Calculated properties

[PBE+D3(BJ)] HfPtS₂Se₂ [P3m1, no. 156]: theoretical minimum direct band gap = 1.114 eV
[DFT-HSE06] Hf₂O₈TiZr [P4̄2m, no. 111], uniaxial strain ∥ [110]: -3%: theoretical minimum direct band gap = 5.129 eV
[DFT-PBE] Lu2GeSiO7 [Pm]: theoretical minimum direct band gap = 4.062 eV
[DFT-HSE06] Mo4Se5Te3 [Pm], -1% biaxial strain in the (001) plane: theoretical minimum direct band gap = 1.304 eV
[HSE06@PBE] SiGeO4 [P21/c], +2.25% biaxial strain in the (001) plane: theoretical minimum direct band gap = 4.753 eV
[DFT (LDA)] CdZnSe2 [R3m], +2% biaxial strain in the (0001) plane: theoretical minimum direct band gap = 0.614 eV [experimental value: unstrained CdZnSe2 (alloy, F-43m): band gap = 2.1 eV (experimental value quoted from Adachi's 2009 compilation)]
[DFT (LDA)] NbO₂ [I4₁/a, no. 88], -2.4% uniaxial deformation along [001], cell otherwise fixed (remark: doubtful: the gap is so narrow that the bands may be crossed or inverted): theoretical minimum direct band gap = 0.486 eV
[HSE06@PBE] Bi₂GeTe₄, isolated sheet, +1.6% equibiaxial in-plane strain: theoretical minimum direct band gap = 0.999 eV